Computed values

ordered Ge1.5Si1.5N4 (C2), lattice parameters set to Zr3Si3N8 values by PBEsol => mean electron effective mass 0.24 electron masses
cadmium dichloride (R-3m), (0001)-plane biaxial strain: +0.75% by r2SCAN+D3(BJ) => volume 24.9 Å³ per atom [experimental value: unstrained CdCl2 (R-3m): volume 24.94 Å³/atom (diffraction)]
Sr2GdTaO6 (P21/c) by PBE+U => net magnetic moment 0.70 μB per atom
Ge2ScSbTe5 (Cm) by PBE => calculated band gap 0.29 eV